| Compound | Space group | experimental value | Functional | Remark | ΔHf [eV/atom] |
|---|---|---|---|---|---|
| MgCdZn2S4 | P3m1 | - | MACE-MPA-0 (machine-learned potential) | - | -0.90 |
| In6AlGaS8 | Amm2 | - | r²SCAN | - | -0.71 |
| ScYN2 | C2/m | - | PET-MAD-S 1.6 (machine-learned potential) | - | -2.04 |
| Mg3Cd4SeTe6 | Cm | - | PET-OMat-S (machine-learned potential) | - | -0.67 |
| platinum monogermanide | P213 | PtGe (Pnma): formation enthalpy -91 kJ/mol (by direct synthesis calorimetry) | PET-MAD-S 1.6 (machine-learned potential) | - | -0.26 |
| Al3Hf2Sc2 | P6/mmm | - | PBEsol | - | -0.36 |
| SnZrSe4 | P2/m | - | PBE+D3(BJ) | - | -0.79 |
| Co5Pt3Si8 | Cm | - | LDA | doubtful: it includes the strain energy of another functional's geometry | -0.70 |
| Pb2SnI6 | P-3m1 | - | rVV10 | - | -0.96 |
| Al9CdFeMo | P-6m2 | - | PET-OMat-S (machine-learned potential) | - | -0.06 |
| CoFeN2 | P-4m2 | - | PET-OMat-S (machine-learned potential) | - | -0.10 |
| GaCuCl4 | P2/m | - | PBE+D3(BJ) | - | -0.90 |
| InAuBr4 | C2/m | - | PBE+D3(BJ) | - | -0.65 |
| SnPbCTe | R3m | - | LDA | - | 0.53 |
| HfSrPb2O6 | Fm-3m | - | revPBE | - | -1.62 |
| Sn3SiO8 | Pmmm | - | PBE | - | -1.71 |